Calculated properties

We ran CAM-B3LYP on La<sub>3</sub>CuGeSe<sub>7</sub> (P6<sub>3</sub>, #173) (geometry optimized at the r²SCAN+rVV10 level) and found that its computed least direct gap is 4.85 eV. Experimentally, La3CuGeSe7 (P63) has a band gap of 2.0 eV (hexagonal, approximate value). When Na<sub>2</sub>MnGe<sub>2</sub>Se<sub>6</sub> (I4/mcm, #140) (geometry optimized at the r²SCAN+rVV10 level) is calculated with CAM-B3LYP, the computed least direct gap is 5.08 eV. We ran vdW-DF3-opt2 on Cs<sub>2</sub>Cd<sub>3</sub>Te<sub>4</sub> (Ibam, #72) and found that its volume is 37.7 Å³/atom. Measurements on it find a volume of 37.08 Å³/atom (diffraction). We ran optB88-vdW on titanite (calcium titanium silicate) (C2/c, #15) and found that its computed band gap is 3.01 eV. We ran rVV10 on rock-salt KBr (Fm-3m) and found that its isotropic shear modulus is 8.85 GPa, its isotropic Young's modulus is 22.8 GPa, its isotropic Poisson's ratio is 0.287, its elastic constant C11 is 44.5 GPa, its elastic constant C12 is 4.4 GPa and its elastic constant C13 is 4.4 GPa. As measured, it has a shear modulus of 7.2 GPa (rocksalt), a Young's modulus of 26.9 GPa (cubic, single crystal), a Poisson's ratio of 0.276 (298 K, adiabatic, Hill average of single-crystal elastic constants, ultrasonic), a C11 of 35 GPa (single crystal, 298 K, adiabatic) and a C12 of 5.8 GPa (cubic, single crystal, 298 K). We ran BEEF-vdW on Cu<sub>12</sub>Sb<sub>4</sub>S<sub>13</sub> tetrahedrite and found that its lattice constant a is 10.507 Å. Experimentally, it has a = 10.323 Å (tetrahedrite). When K<sub>2</sub>Ce(PO<sub>4</sub>)<sub>2</sub> (I4<sub>1</sub>/amd, #141) is calculated with BEEF-vdW, the formation energy is -2.58 eV/atom. When monoclinic gallium telluride (C2/m, #12) is calculated with HSE06, corrected for spin-orbit coupling, the computed band gap is 1.89 eV. Experimentally, it has a band gap of 1.8 eV (layered, 0 K). We ran HSEsol on Fe2MnSi (Fm-3m) and found that its spin moment of Fe is 2.49 μB and its spin moment of Mn is 3.61 μB. Measurements on Fe2MnSi (Fm-3m) find an ordered moment of 2.3 μB (L2_1 full Heusler, for Mn, neutron diffraction). When CuMnO<sub>2</sub> (C2/m, #12) is calculated with RPBE, the spin moment of Mn is 3.18 μB. In the lab, it shows an ordered moment of 3.03 μB (for Mn, roughly, at 4 K, by neutron diffraction, on a powder). When Cs<sub>2</sub>Ba<sub>3</sub>(P<sub>2</sub>O<sub>7</sub>)<sub>2</sub> (P2<sub>1</sub>2<sub>1</sub>2<sub>1</sub>, #19) is calculated with DFT (PBE), the computed least direct gap is 4.76 eV. We ran revPBE on LuNi (Pnma, #62) and found that its lattice constant a is 7.020 Å, its lattice constant b is 4.090 Å and its lattice constant c is 5.400 Å. We ran MS2 on CuAl2-type iron digermanide (remark: in its own antiferromagnetic order) and found that its net magnetic moment is 0.00 μB/atom. When Ta<sub>5</sub>Ge<sub>3</sub> (I4/mcm, #140) is calculated with B3LYP, the lattice constant a is 6.688 Å and the lattice constant c is 12.150 Å. In the lab, Ta5Ge3 (I4/mcm) shows a = 6.6, c = 12.01 Å (α, tetragonal). When LiV3O8 (P21/m) is calculated with PBE+U, the highest phonon at Γ with LO-TO splitting is 1026 cm⁻¹. We ran PBE0 on CsTbCdSe<sub>3</sub> (Cmcm, #63) (geometry optimized at the r²SCAN+rVV10 level) (remark: 4f levels left out) and found that its computed least direct gap is 3.76 eV. In the lab, it shows a band gap of 2.6 eV (single crystal, (001) face). We ran r²SCAN+D4 on gadolinium aluminate perovskite (Pnma, #62) and found that its elastic constant C33 is 402 GPa, its elastic constant C44 is 150 GPa and its elastic constant C66 is 162 GPa. When orthorhombic barium hydride is calculated with BEEF-vdW, the volume is 19.1 Å³/atom. In the lab, it shows a volume of 18.54 Å³/atom (diffraction). When Dy<sub>2</sub>S<sub>3</sub> (dysprosium(III) sulfide) (Pnma, #62) (using the r²SCAN-relaxed structure) is calculated with HSE06 hybrid DFT (remark: 4f levels left out), the computed least direct gap is 1.51 eV. In the lab, it shows a band gap of 1.77 eV (orthorhombic). When CsCl-type cesium bromide is calculated with RPBE, the lattice constant a is 4.578 Å. Experimentally, it has a = 4.29 Å (CsCl type (B2), 298 K). We ran optB86b-vdW on HoPt<sub>3</sub> (Pm-3m, #221) and found that its volume is 17.0 Å³/atom. When HoPt3 (Pm-3m) is measured, the volume is 16.78 Å³/atom (diffraction). When AlTi<sub>4</sub>N<sub>3</sub> (P6<sub>3</sub>/mmc, #194) is calculated with BLYP, the lattice constant a is 3.030 Å and the lattice constant c is 23.637 Å. Measurements on it find a = 2.99, c = 23.37 Å. When half-Heusler ZrCoSb is calculated with optB86b-vdW, the formation energy is -0.77 eV/atom. We ran rev-vdW-DF2 on AlCl3 (aluminium chloride) (No. 12) and found that its formation energy is -1.72 eV/atom. Experiment gives AlCl3 (C2/m) a formation enthalpy of -166.2 kcal/mol (298 K). When perovskite yttrium orthoferrite is calculated with DFT (PBEsol), the volume is 11.0 Å³/atom. Experimentally, YFeO3 (Pnma) has a volume of 11.19 Å³/atom (diffraction). When Ba<sub>2</sub>TiGe<sub>2</sub>O<sub>8</sub> (barium titanium germanate) (Cmm2, #35) is calculated with BLYP, the volume is 17.0 Å³/atom. As measured, it has a volume of 15.61 Å³/atom (diffraction). When orpiment (arsenic trisulfide) is calculated with DFT-LDA, the lattice constant a is 3.924 Å, the lattice constant b is 9.186 Å, the lattice constant c is 12.087 Å and the cell angle β is 108.46 degrees. As measured, it has a = 4.22, b = 9.57, c = 11.46 Å (monoclinic layered orpiment, powder XRD, on the paper's own axes). We ran r2SCAN meta-GGA on BaSnS<sub>2</sub> (P2<sub>1</sub>/c, #14) and found that its formation energy is -1.51 eV/atom. When Heusler Ni<sub>2</sub>TiIn is calculated with r²SCAN+D4, the net magnetic moment is 0.00 μB/atom. We ran DFT (PBE) on ZnCr2O4 (Fd-3m) and found that its computed least direct gap is 1.63 eV. We ran vdW-DF-cx on hcp thallium and found that its elastic constant C33 is 60.6 GPa, its elastic constant C44 is 8.8 GPa and its elastic constant C66 is 4.0 GPa. Experimentally, it has a C33 of 54.9 GPa (α-Tl, hcp), a C44 of 7.2 GPa (hexagonal, single crystal, 298 K) and a C66 of 2.7 GPa (hcp, 300 K). We ran HSE06+D3 on SbSeI (Pnma) (remark: without LO-TO splitting) and found that its highest zone-center phonon frequency is 224 cm-1. Experimentally, SbSeI (Pnma) has a highest zone-centre phonon of 206 cm⁻¹ (film, Raman scattering).